Computed values

With PET-OMat-S (machine-learned potential), we obtain for CdCuAgSiSe$_4$ (No. 82) (remark: without LO-TO splitting) a top zone-centre optical mode of 383 cm^-1.

With PBEsol, we obtain for SnCdCuAgSe$_4$ (No. 82) (remark: without LO-TO splitting) a top zone-centre optical mode of 221 cm^-1.

With PBEsol, we obtain for Ca2CuSi (Fm-3m) (remark: without LO-TO splitting) a top zone-centre optical mode of 239 cm^-1.

With r²SCAN+D3(BJ), we obtain for Se$_2$S (No. 5) (+1% isotropic strain within the (010) plane) (remark: doubtful: it relaxed to a cell whose proportions differ from the given one's by over 8%; without LO-TO splitting) a top zone-centre optical mode of 332 cm^-1.

With SevenNet-0+D3(BJ) (machine-learned potential), we obtain for LaYO2 (R-3m) (remark: without LO-TO splitting) a top zone-centre optical mode of 583 cm^-1.

Calculations on the hafnium zirconium cobalt arsenide HfZrCo$_2$As$_2$ (No. 115) with r²SCAN (remark: without LO-TO splitting) yield a top zone-centre optical mode of 272 cm^-1.

Calculations on tetraarsenic triselenide (No. 166) with MACE-MPA-0+D3(BJ) (machine-learned potential) (remark: without LO-TO splitting) yield a top zone-centre optical mode of 248 cm^-1.

Calculations on the barium strontium magnesium arsenide BaSrMgAs$_2$ (No. 36) with r²SCAN+D3(BJ)-ATM (remark: without LO-TO splitting) yield a top zone-centre optical mode of 274 cm^-1.

With PBEsol, we obtain for Ge$_2$Si$_3$C$_2$ (No. 160) (under an applied pressure of 4 GPa) (remark: without LO-TO splitting) a top zone-centre optical mode of 790 cm^-1.

Calculations on Cd$_4$MgSe$_2$Te$_3$ (No. 160) with r²SCAN (remark: without LO-TO splitting) yield a top zone-centre optical mode of 273 cm^-1.

Calculations on intermetallic LaGa$_2$ (No. 141) with HSE06 (remark: without LO-TO splitting) yield a top zone-centre optical mode of 239 cm^-1.

Experimentally, unstrained CaMoO4 (I41/a) has a highest zone-centre phonon of 877 cm⁻¹ (Raman spectroscopy). Calculations on scheelite-type calcium molybdate (uniaxial strain ∥ [001]: +2%) with r²SCAN (remark: without LO-TO splitting) yield a top zone-centre optical mode of 894 cm^-1.

Calculations on B2AsN (P-4m2) with SG4 (remark: without LO-TO splitting) yield a top zone-centre optical mode of 833 cm^-1.

Calculations on the calcium beryllium germanide CaBeGe (No. 216) with PET-OMat-S (machine-learned potential) (remark: without LO-TO splitting) yield a top zone-centre optical mode of 288 cm^-1.

Calculations on InCuGeS$_4$ (No. 82) (+3% isotropic strain within the (100) plane) with r²SCAN (remark: without LO-TO splitting) yield a top zone-centre optical mode of 370 cm^-1.

With HSE12s, we obtain for the strontium nickel tin silicide SrNiSn$_2$Si (No. 107) (remark: without LO-TO splitting) a top zone-centre optical mode of 329 cm^-1.